Calculated properties

Task: estimate the r²SCAN result for InCd₆Sb₄I₃ [R3].
Answer: cell volume per atom 37.4 Å3/atom

Q: What does HSE06 give for IrSiS [P2₁/c]?
A: The cell volume per atom is 15.7 Å3/atom.

Task: estimate the HSE06 result for K2PdTe [Cmcm].
Answer: cell volume per atom 32.0 Å3/atom

Q: What does r²SCAN+rVV10 give for Re₃Mo₃InSe₈ [R3]?
A: The cell volume per atom is 21.0 Å3/atom.

Task: estimate the r²SCAN result for NiFe₃YbSb₁₂ [R3̄].
Answer: cell volume per atom 22.3 Å3/atom

Task: estimate the r²SCAN result for Zn₃Ag [Pmmn].
Answer: cell volume per atom 14.8 Å3/atom

Task: estimate the r²SCAN+rVV10 result for ScBiS₂ [C2/c].
Answer: cell volume per atom 24.4 Å3/atom

Q: What does r²SCAN give for CdBi₂O₄ [P4₂/mbc]?
A: The cell volume per atom is 18.5 Å3/atom.
In the lab, CdBi2O4 (I41/amd) shows a volume of 17.49 Å³/atom (293 K, diffraction).